{"compound": "tetragonal barium titanate", "method": "PBE", "V/N [Å^3/atom]": 13.5, "lab value": "volume 12.85 Å³/atom (diffraction)"}
{"compound": "alpha-AuO2F6", "system": "at 8 GPa", "method": "r2SCAN+D3(BJ)", "V/N [Å^3/atom]": 10.6, "lab value": "AuO2F6 (P-1) at ambient pressure: volume 13.27 Å³/atom (diffraction)"}
{"compound": "GaPtHf2", "space_group": "Pmmm", "method": "PBEsol", "V/N [Å^3/atom]": 17.5}
{"compound": "PbGaAg4Mn2", "space_group": "R-3m", "method": "PET-OMat-S (machine-learned potential)", "V/N [Å^3/atom]": 18.4}